DFT results

orthorhombic TlAgTe in Pnma, #62; PBEsol; formation energy: -0.17 eV per atom; vs observed: formation enthalpy = -62.8 kJ/mol (298 K, EMF)
rhombohedral GaInS2 in R3m, #160, point defect Ga(In)^0, 28-atom cell, from the pure elements; PBE+D3(BJ); defect formation enthalpy ΔHf: -0.41 eV
rhombohedral Bi2Te2Se in R-3m, #166; GLLB-SC; calculated minimum vertical band gap: 0.316 eV; vs observed: band gap = 0.3 eV (kawazulite, rhombohedral tetradymite-type, single crystal, 295 K, infrared reflectance with Kramers-Kronig analysis)
trigonal GaScYN3 in P3m1, #156; HSE06; calculated largest eigenvalue gap in the neighborhood of the Fermi level: 1.825 eV; calculated occupied-unoccupied gap: 1.825 eV